Calculated properties

- InGaSe2 in R3m, no. 160, same cell size and shape as InGaS2: PBE0@PBE calculated electronic band gap 1.94 eV
- In2Ga3AlSb6 in P3m1, no. 156, [1-100]–[11-20] shear strain: +1.5%: HSE (remark: doubtful: the step to a band edge, which was taken from another method's bands, may not hold here) calculated electronic band gap 0.00 eV
- ZrMoN2 in P-6m2, at 10 GPa: GGA-PBEsol calculated electronic band gap 0.00 eV
- cubic antiperovskite Fe3ZnC, +1.6% biaxial (001) strain at constant perpendicular cell length: r²SCAN calculated electronic band gap 0.00 eV
- cubic Sc2O3 in Ia-3: GGA-PBE calculated electronic band gap 3.83 eV; vs lab value: band gap = 6.3 eV (bixbyite)
- Hf3NbN4 in R-3m, no. 166: GGA-PBE calculated electronic band gap 0.00 eV
- SnGeSeTe in Pm, +3.6% shear strain between [100] and [010]: GW (G0W0 from PBEsol) calculated electronic band gap 0.66 eV
- B20 CoSi in P213: B3LYP calculated electronic band gap 0.61 eV
- SrPbF4 in P4/nmm, no. 129: rev-vdW-DF2 calculated electronic band gap 4.19 eV
- Zn2Ge2AsP3 in C2, no. 5, at 1.5 GPa: HSE06@PBE calculated electronic band gap 1.79 eV
- Pb2Ge5Si5 in Pm, no. 6: PBE0 calculated electronic band gap 0.00 eV
- CdZnSe2 in P3m1: PW91 calculated electronic band gap 0.73 eV; vs lab value: CdZnSe2 (alloy, F-43m): band gap = 2.1 eV (experimental value quoted from Adachi's 2009 compilation)
- GeTaCSn in P3m1, at 12 GPa: SCAN calculated electronic band gap 0.00 eV
- BeGeP2 in R3m: LDA calculated electronic band gap 0.00 eV
- Mo6NiRh in Pm-3, no. 200, under biaxial strain of +1% in the (110) plane: LDA calculated electronic band gap 0.00 eV
- TiGeSiO6 in P2, no. 3: AM05 calculated electronic band gap 4.17 eV
- Ga2CS in P3m1, +3% biaxial strain in the (0001) plane: HSE06@PBE calculated electronic band gap 1.64 eV
- Cs2Sn2Cl3Br3 in P-4m2, no. 115: SCAN calculated electronic band gap 1.05 eV; vs lab value: CsSnCl1.5Br1.5 (alloy, Pm-3m): band gap = 2.26 eV (diffuse reflectance)
- RuNiAl2 in P4/mmm, no. 123, under biaxial strain of +2% in the (001) plane: GGA-PBEsol calculated electronic band gap 0.00 eV
- Ba4Hf3ZrS12 in P-1, no. 2, -2% [001] uniaxial strain: HSE06@PBE calculated electronic band gap 2.16 eV
- Na2CdSnSe4 in I-42m: r²SCAN calculated electronic band gap 1.94 eV
- gamma-Si3N4 in Fd-3m, no. 227, under biaxial strain of -0.75% in the (001) plane: GGA-PBEsol calculated electronic band gap 3.27 eV; vs lab value: unstrained Si3N4 (γ, spinel, Fd-3m): band gap = 5.05 eV
- CuAu-ordered InGaSb2, under biaxial strain of -2% in the (001) plane: revPBE calculated electronic band gap 0.00 eV; vs lab value: unstrained Ga0.5In0.5Sb (alloy, F-43m): band gap = 0.34 eV
- Cs2NiF6 in Fm-3m: HSE calculated electronic band gap 4.26 eV